Computed values

formula & symmetry & case & theory & remark & result & experiment \\
\hline
Ta4W2Ti3 & P-3m1 & - & PET-MAD-S 1.6 (machine-learned potential) & - & volume 17 Å³/atom & - \\
CaPdAg4 & F-43m & - & optB86b-vdW & - & formation energy -0.2 eV/atom & - \\
ordered HgS0.8Te0.2 & R3m & - & PET-MAD-S 1.6 (machine-learned potential) & without LO-TO splitting & highest zone-center phonon 274 cm-1 & - \\
ordered Ga0.5Al0.5P & R-3m & +1% (0001) biaxial strain & r2SCAN & - & volume 21 Å³/atom & - \\
MgHfIrTl & F-43m & - & r2SCAN & - & density 13.78 g/cm³; mean distance to the nearest neighbour 2.862 Å; lattice constant a 6.610 Å; mean distance from the Tl site to its 8 nearest neighbours 2.862 Å & - \\
Y2ScInN4 & Cmmm & - & PET-MAD-S 1.6 (machine-learned potential) & without LO-TO splitting & highest zone-center phonon 616 cm-1 & - \\
La2PdIrIn4 & Amm2 & - & r2SCAN & - & volume 24 Å³/atom & - \\
B2S3 & Cmc21 & +1% uniaxial strain along [100], other dimensions held & HSE06 & - & computed band gap 3.1 eV & unstrained B2S3 (phase not stated): band gap 3.7 eV \\
rhombohedral LaCuO3 & - & -2.4% strain applied along the [0001] axis & PET-OMat-S (machine-learned potential) & - & volume 12 Å³/atom & unstrained LaCuO3 (R-3c): volume 11.54 Å³/atom (diffraction) \\
ZnInAl3 & Cm & - & optB88-vdW & - & density of states within about 0.2 eV of the Fermi level 0.413 states/eV per atom & - \\
half-Heusler ZrIrSb & - & -3.6% (001) biaxial strain & PET-OMat-S+D3(BJ) (machine-learned potential) & - & volume 20 Å³/atom & - \\
TlScF6 & R-3 & at 20 GPa & HSE06 & - & volume 11 Å³/atom & - \\
Ga4Al2AsP5 & Cm & - & GFN1-xTB (tight binding) & - & volume 22 Å³/atom & - \\
2H-SiC & P63mc & -0.75% biaxial strain in the (11-20) plane & GFN1-xTB (tight binding) & - & energy relative to the unstrained cell 1.860 meV/atom; mean in-plane stress, positive in tension -3.527 GPa & - \\
ordered Mg0.75Zn0.25O & Pmm2 & +3% biaxial strain parallel to (001), zero out-of-plane strain & PBEsol & - & energy relative to the unstrained cell 17.20 meV/atom; mean in-plane stress, positive in tension 8.062 GPa & - \\
inverse spinel magnesium indium oxide & Imma & - & PBEsol & - & computed smallest direct gap 1.390 eV & - \\
BeS (beryllium sulfide) & P4_2/mnm & - & SevenNet-l3i5 (machine-learned potential) & - & volume 15 Å³/atom & - \\
ordered Mo3Sn0.5Ge0.5 & Pm-3 & - & r2SCAN & - & density of states within about 0.4 eV of the Fermi level 0.501 states/eV per atom; shear modulus (Hill average) 117.8 GPa; Young's modulus (Hill average) 303.5 GPa; highest zone-centre vibration of the computed cell 251.5 cm⁻¹; energy of mixing from Mo3Ge and Mo3Sn in the Pm-3n structure 18.62 meV/atom; Poisson's ratio (Hill average) 0.289 & - \\
Li3YAs2 & P-3m1 & - & PET-OMAD-S (machine-learned potential) & without LO-TO splitting & highest zone-center phonon 443 cm-1 & - \\
Ag3TaSSe3 & R3m & - & DD-r²SCANH & - & computed smallest direct gap 3.628 eV & - \\
K4Be4AsP3 & Imm2 & - & PET-MAD-S 1.6 (machine-learned potential) & - & lowest optical phonon at the zone centre (negative if imaginary) 83.10 cm⁻¹ & - \\
Sc6Ag4AlIn & I4/mmm & using the Sc6Cu4AlIn cell parameters & PBEsol & without LO-TO splitting & highest zone-center phonon 325 cm-1 & - \\
CsAlS2 & C2/c & - & TASK & - & computed band gap 5.6 eV & - \\
Ag2In2Se3Te & C2 & - & PBEsol & without LO-TO splitting & highest zone-center phonon 200 cm-1 & - \\